How well do first-principles methods describe LuNi2B2C (I4/mmm)?

Band gap. Calculations give 0.00 eV with DFT-PBEsol, 0.00 eV with r2SCAN+rVV10, 0.00 eV with WC, 0.00 eV with DFT (LDA), 0.00 eV with rev-vdW-DF2, 0.00 eV with PBE+SOC, 0.00 eV with LAK, 0.00 eV with DFT-r2SCAN, 0.00 eV with AM05, 0.00 eV with optB86b-vdW, 0.00 eV with PW91, 0.00 eV with MS2, 0.00 eV with DFT-HSE06 and 0.00 eV with DFT-PBE. In the lab it is 0 eV (a metal, no gap).

Lattice constant a. Calculations give 3.439 Å with DFT-r2SCAN, 3.476 Å with LAK, 3.431 Å with DFT-PBEsol, 3.428 Å with r2SCAN+D4, 3.467 Å with DFT-HSE06, 3.455 Å with rev-vdW-DF2, 3.402 Å with DFT (LDA), 3.511 Å with B3LYP, 3.471 Å with PBE0, 3.437 Å with MS2, 3.452 Å with r2SCAN0, 3.472 Å with DFT-PBE, 3.428 Å with revPBE+D3 and 3.429 Å with AM05. In the lab it is 3.462 Å (298 K).

Superconducting temperature. Calculations give 20 K with r2SCAN, by McMillan's formula, 22 K with r2SCAN, by Allen and Dynes formula, 19.1 K with isotropic Eliashberg theory in r2SCAN, 9.9 K with isotropic Eliashberg theory in PBEsol, 21.8 K with anisotropic Eliashberg theory in r2SCAN, 13.9 K with anisotropic Eliashberg theory in PBEsol and 19 K with DFT-r2SCAN. Experiment gives 16 K.

Debye temperature. Calculations give 454 K with DFT-HSE06, 466 K with HSE06+D3, 454 K with revPBE+D3, 462 K with DFT (LDA), 447 K with vdW-DF3-opt2, 472 K with r2SCAN+D4, 455 K with DFT-PBEsol, 469 K with DFT-r2SCAN, 454 K with AM05, 462 K with HSEsol, 450 K with PBE0, 446 K with rev-vdW-DF2, 446 K with DFT-PBE and 433 K with B3LYP. Experiment gives 409 K (single crystal, 77 K, from elastic constants, from ultrasonic single-crystal elastic constants).

C11. Calculations give 284 GPa with optB86b-vdW, 298 GPa with MS2, 241 GPa with vdW-DF2, 278 GPa with DFT-PBE, 289 GPa with PBE0, 305 GPa with DFT-r2SCAN, 317 GPa with DFT (LDA), 307 GPa with HSE06+D3, 272.7 GPa with PET-OMAD-S (machine-learned potential), 266 GPa with BEEF-vdW, 288 GPa with DFT-HSE06, 299 GPa with DFT-PBEsol, 282 GPa with rev-vdW-DF2 and 311 GPa with r2SCAN+D4. Measurements give 293.9 GPa (77 K, ultrasonic phase method).

Plasma energy. Calculations give 4.8 eV with DFT-r2SCAN, 4.683 eV with DFT-PBEsol and 4.647 eV with DFT-PBE. Measurements give 4 eV (quoted from Bommeli et al. 1997).